Computed values

With PBEsol, we obtain for Cd2ZnSe3 (#119) a computed bandgap energy of 0.50 eV. As measured, Cd2ZnSe3 (alloy, P63mc) has a band gap of 1.99 eV (295 K, photoluminescence).

Calculations on Al2GaAs3 (#44) with r2SCAN yield a computed bandgap energy of 1.80 eV.

With LDA, we obtain for alpha-cristobalite SiO2 (#96) a computed bandgap energy of 5.45 eV. As measured, SiO2 (phase not stated) has a band gap of 8.8 eV (approximate value).

With PBE+D4, we obtain for the (11-20) surface of ordered Cs0.5Rb0.5H (#166) (10.7 Å thick film) a computed bandgap energy of 1.98 eV.

Calculations on Zn3SeTe2 (#22) with GLLB-SC yield a computed bandgap energy of 1.62 eV.

With TPSS, we obtain for Li2VWO4 (P-1) a computed bandgap energy of 0.00 eV.

With HSE06@PBE, we obtain for a sheet of Sb2S3 (C2/m) (2 layers) a computed bandgap energy of 1.69 eV. Measurements on bulk Sb2S3 (orthorhombic, Pnma) find a band gap of 1.7 eV (300 K).

With HSE06@PBE, we obtain for a (11-20) thin film of BiSb (≈9 Å thick, Sb → As substitution at the outermost Sb sites) (remark: doubtful: the step to a band edge, which was taken from another method's bands, may not hold here) a computed bandgap energy of 0.47 eV.